| formula | symmetry | observed | method | result |
|---|---|---|---|---|
| rock-salt CrN | Fm-3m | ordered moment 2.4 μB (for Cr, in the orthorhombic phase below the Néel point, by neutron diffraction) | AM05 | site-resolved spin magnetic moment of Cr 1.96 μB |
| FeSi-type CrSi | - | - | vdW-DF2 | site-resolved spin magnetic moment of Cr 0.49 μB |
| Cr2AlC MAX phase | P63/mmc | - | SCAN | site-resolved spin magnetic moment of Cr 1.29 μB; site-resolved spin magnetic moment of C 0.10 μB |
| spinel HgCr2Se4 | - | ordered moment 3 μB (for Cr, 2 K, saturation magnetization per Cr ion) | B3LYP | site-resolved spin magnetic moment of Cr 3.03 μB |